Calculations on a (211)-oriented MgN2O4Zr3 surface (space group P1, no. 1) with r2SCAN yield a surface energy of 1.5 J/m2. With r²SCAN+U, we obtain for V2O3 (space group Ibca) a calculated band gap of 1.0 eV. Experiment gives V2O3 (phase not stated) a band gap of 0.6 eV (approximate, insulating phase below about 150 K). With r2SCAN, we obtain for BaN4WZr (space group I-4, no. 82) a calculated least direct gap of 2.87 eV. Calculations on Mn2NCl (space group Pna21) with r²SCAN+U+rVV10 yield a formation energy of -0.8 eV/atom. Calculations on PdTiS2 (space group P21/m) with r²SCAN+rVV10 yield a calculated band gap of 0.0 eV. Calculations on Ag4O5W (space group C2/m, no. 12) with HSE06 yield a calculated least direct gap of 2.54 eV, a calculated band gap with spin-orbit coupling of 2.50 eV, a density of 7.31 g/cm³ and an energy above competing phases of 63 meV/atom. With r2SCAN, we obtain for CuSi2 (space group Cmcm, no. 63) a density of 4.21 g/cm³, an energy above competing phases of 253 meV/atom, a cohesive energy of 4.19 eV/atom and a states at Fermi level of 0.21 per eV per atom. Calculations on AlC2NaO6 (space group R-3, no. 148) with evGW0 yield a calculated band gap of 9.3 eV. With r²SCANh, we obtain for Ba2Sm2ZnMn2TiO11 (space group P1) a density of 6.76 g/cm³. With r2SCAN, we obtain for Ge3N4Zn3 (space group Pc, no. 7) a net magnetic moment of 0.0 μB/atom. Calculations on HgZnSe2 (space group R3m) with r²SCAN+rVV10 yield a net magnetic moment of 0.0 μB/atom. Calculations on NiAs-type manganese(II) selenide (space group P63/mmc, no. 194) with r2SCAN yield a formation energy of -0.9 eV/atom. In experiments on MnSe (α, Fm-3m), the formation enthalpy is -177.9 kJ/mol, or -0.9219 eV/atom (298 K). Calculations on ZrNbTe5 (space group P21/m) (no spin) with r²SCAN+rVV10 yield a formation energy of -0.7 eV/atom. With r²SCAN+rVV10, we obtain for CuBiSb2 (space group P-3) a formation energy of 0.1 eV/atom. With r2SCAN, we obtain for strontium diiodide (space group P42/nmc, no. 137) a volume of 43 Å³/atom. When SrI2 (Pbca) is measured, the volume is 41.45 Å³/atom (diffraction). Calculations on CoSi2Y (space group R-3m, no. 166) with r2SCAN yield a density of 5.25 g/cm³, an energy above competing phases of 16 meV/atom, a cohesive energy of 5.28 eV/atom and a states at Fermi level of 0.40 per eV per atom.